## CdO (P63/mmc), (0001) surface, 7.1 Å film
TASK results
ionisation energy: 4.98 eV

## perovskite LuGaO3(001) surface, 10.3 Å thin film
TM results
ionisation energy: 6.22 eV

## trirutile Cr2WO6(100) surface, 9.1 Å thin film
BEEF-vdW results
remark: not the ground state
ionisation energy: 5.92 eV

## NiSiSe, (100) slab, ~8 Å thick, outermost Se replaced by S
r2SCAN results
ionisation energy: 4.82 eV

## Rb2HgO2 (I4/mmm), (110) surface, 11.6 Å film
PBEsol+D3(BJ) results
ionisation energy: 3.88 eV

## SrZn2P2 (P-3m1), (11-20) surface, 8.1 Å film
PBEsol results
ionisation energy: 3.90 eV
measured: SrZn2P2 (P-3m1): ionisation energy = 5 eV (powder, photoelectron yield spectroscopy)

## tetragonal MgZnTe2(110) surface (I-42d), 11.1 Å thin film
HSE06 results
ionisation energy: 6.02 eV

## triclinic NaIBr3(100) surface (P-1), 11.1 Å thin film
HSE06 results
ionisation energy: 7.04 eV

## monoclinic CsCu2Cl2I(100) surface (P2_1/m), 7.1 Å thin film
HSE12s results
ionisation energy: 5.64 eV

## silica (SiO2), (10-11) slab, ≈14-Å-thick layer
N12 results
ionisation energy: 6.84 eV

## double perovskite MgLa2ZrO6(010) surface, 5.8 Å thin film
PBEsol results
ionisation energy: 5.18 eV

## trigonal cadmium iodide (CdI2) (P-3m1), two-dimensional structure, 1L
HISS+SOC results
ionisation energy: 6.95 eV

## rhombohedral InAsF6(11-20) surface (R-3), 3.8 Å thin film
HSE06 results
ionisation energy: 8.73 eV

## KCNS (Pbcm), (010) surface, 6.6 Å film
PBEsol results
ionisation energy: 6.17 eV

## monoclinic Ge4S2SeTe(010) surface (P2_1/m), 9.8 Å thin film
r2SCAN results
ionisation energy: 4.72 eV

## tetragonal BaIn2Te4(100) surface (I422), 16.9 Å thin film
r2SCAN results
ionisation energy: 5.71 eV